When chalcopyrite LiInSe₂(110) (I4̄2d) (6.3 Å film) is calculated with revTPSS, the calculated direct band gap is 2.081 eV. When bulk LiInSe2 (Pna21) is measured, the band gap is 2.83 eV (298 K). We ran r2SCAN on CaZnF₄(001) (I4₁/a) (8.2 Å film) and found that its calculated direct band gap is 5.800 eV. When a (11-20) film of AlSb (about 11 Å thick) is calculated with HSE06, the calculated direct band gap is 1.942 eV. When a two-dimensional crystal of SnSb₂Te₄ (R3̄m) (2 layers) is calculated with HSE06, the calculated direct band gap is 0.650 eV. When a two-dimensional crystal of As₂Se₃ (P2₁/c) (2 layers) is calculated with HSE06, the calculated direct band gap is 2.034 eV. Experiment gives bulk As2Se3 (phase not stated) a smallest direct gap of 2.0 eV (single crystal, 300 K, optical absorption). We ran PBEsol0 on a two-dimensional crystal of AlGa₂N₃ (Fmm2) (2 layers) and found that its calculated direct band gap is 4.138 eV. As measured, AlGa2N3 (alloy, P63mc) has a band gap of 4.09 eV (film, photoluminescence peak). We ran revPBE on α-cristobalite SiO₂(001) (8.9 Å film) and found that its calculated direct band gap is 3.912 eV. Experiment gives bulk SiO2 (P42/mnm) an optical gap of 8.75 eV (single crystal, 290 K, optical absorption threshold). We ran HSE06@PBE on ZnGeCl₆ (C2) and found that its calculated direct band gap is 3.874 eV. We ran HSE06 on a slab model of the (010) surface of SrCaH₄ (about 14 Å thick (on the ordered crystal's own axes)) and found that its calculated direct band gap is 3.504 eV. We ran LDA on thortveitite-type In₂Si₂O₇(110) (15.6 Å film) and found that its calculated direct band gap is 2.303 eV. When 2H-WSSe is calculated with LDA, the calculated direct band gap is 1.702 eV. In experiments on WSSe (alloy, P63/mmc), the optical gap is 1.77 eV (1 layer, micro-photoluminescence peak). When zinc-blende GaAs (F-43m) is calculated with HSE06@PBE, the calculated direct band gap is 1.126 eV. In the lab, it shows a band gap of 1.42 eV (sphalerite, 298 K). When a two-dimensional crystal of BP (P6₃/mmc) (1 layer) is calculated with HSEsol, the calculated direct band gap is 1.343 eV. Experiment gives BP (F-43m) a smallest direct gap of 4.25 eV (film, photo- and electroreflectance). When InS (C2/m) is calculated with HSE03, the calculated direct band gap is 1.962 eV. As measured, InS (β, orthorhombic) has a smallest direct gap of 2.58 eV. We ran HSEsol on HfTiO₄(110) (I4₁md) (4.7 Å film) and found that its calculated direct band gap is 5.503 eV. We ran LDA on a sheet of BiSb3Te6 (Cm) (1 layer) and found that its calculated direct band gap is 0.907 eV. Measurements on bulk BiSb3Te6 (alloy, R-3m) find a band gap of 0.17 eV (FTIR absorption edge). When beta-Ge₃N₄(0001) (P6₃/m) (6.2 Å film) is calculated with PBE+D3, the calculated direct band gap is 1.002 eV. When InAlAs₂(112̄0) (P3m1) (4.1 Å film) is calculated with HSEsol, the calculated direct band gap is 2.662 eV. We ran HSE06@PBE on a two-dimensional crystal of As₂O₃ (P2₁/c) (1 layer) and found that its calculated direct band gap is 5.188 eV. When bulk As2O3 (monoclinic, P21/c) is measured, the band gap is 4.0 eV. We ran PBE0@PBE on the (11-20) surface of Al2CS (R3m) (5.2 Å film) (remark: doubtful: the step to a band edge, which was taken from another method's bands, may not hold here) and found that its calculated direct band gap is 1.557 eV. We ran HSE06@PBE on a two-dimensional crystal of Ga₂SeS (P3m1) (1 layer) and found that its calculated direct band gap is 3.233 eV. When a two-dimensional crystal of Janus PtSSe (P3m1) (2 layers) is calculated with PBE+D3(BJ), the calculated direct band gap is 0.894 eV. When the (100) surface of InAl2P3 (I-4m2) (7.9 Å film) is calculated with HSE06@PBE, the calculated direct band gap is 2.493 eV. We ran rSCAN on 3R-MoS₂ (R3m) and found that its calculated direct band gap is 1.883 eV.